First-principles data

Calculations on ordered Cd0.5Zn0.5S in P3m1 with CHGNet 0.3.0+D3(BJ) (machine-learned potential) yield an average volume per atom of 22.1 A^3/atom.
With RPBE, we obtain for ruthenium in Fm-3m a second-order elastic constant C44 of 239.8 GPa, a Poisson's ratio from the Hill-averaged bulk and shear moduli of 0.240, a vL (polycrystal) of 6.686 km/s, an aggregate shear-wave velocity VS of 3.908 km/s and a θD from elastic constants of 535.0 K. In the lab, Ru (P63/mmc) shows a longitudinal speed of sound of 6530 m/s, or 6.53 km/s, a transverse speed of sound of 3668 m/s, or 3.668 km/s (polycrystal, 293 K) and a Debye temperature of 600 K (0 K). In the lab, Ru (hcp, P63/mmc) shows a Poisson's ratio of 0.251.
With GFN1-xTB (tight binding), we obtain for GeSi2 in P3m1 (-2% uniaxial strain along [0001]) a calculated energy band gap of 0.26 eV.
With LDA, we obtain for Cd3HgTe4 in P-43m (+1% biaxial strain in the (001) plane) an average volume per atom of 33.4 A^3/atom.
With PBE+rVV10L, we obtain for MoNbSe4 in P-6m2 a N(E) within ~0.2 eV of EF of 0.463 states/eV per atom.
With HSE06, we obtain for HgZn2Sn3P6 in P-4m2 a calculated Eg (direct) of 0.755 eV.
Calculations on CaScBiTe2Se2 in P2/m with PBEsol yield an average nearest-neighbor distance at the 6-coordinate Bi site of 2.988 Å.
With PBEsol, we obtain for fluorite-type magnesium fluoride in Fm-3m an ε(0) of 9.5. In experiments on MgF2 (phase not stated), the static permittivity is 5.5 (radar frequency).
Calculations on LuAlTa2O8 in P2 with revPBE yield a direction-averaged hole mass mh (harmonic mean) of 1.918 m_e.
With HSE06, we obtain for HfSnS3Se in P3m1 (+2.4% uniaxial strain along [1-100]) a calculated Eg (direct) of 2.144 eV.
Calculations on hexagonal GaTe in P63/mmc with LDA (remark: without LO-TO splitting) yield a highest optical phonon frequency at Γ of 292 1/cm. Measurements on GaTe (P63/mmc) find a highest zone-centre phonon of 287.3 cm⁻¹ (film, 9 nm, Raman).
Calculations on Mn4Ta4Si7 in I4/mmm with PBE yield a largest local spin magnetic moment μ_spin of 1.150 Bohr magnetons.
Calculations on Ni8CN in Fm-3m (on the lattice of Fe8CN) with PBE yield a net spin moment of 0.31 μB/atom.
With rev-vdW-DF2, we obtain for ordered Ge0.2Si0.8C in R3m a cell length a of 2.714 Å, a lattice parameter c of 50.96 Å, a density of 3.754 g/cm3 and a mean nearest-neighbour (NN) spacing of 1.893 Å.
With revPBE, we obtain for beta-germanium nitride in P63/m a lowest ω_opt(Γ) (< 0 if imaginary) of 88.23 1/cm.
With PBE, we obtain for Be2TaVC2 in P-6m2 (+1.5% biaxial strain in the (10-10) plane) an average volume per atom of 8.9 A^3/atom.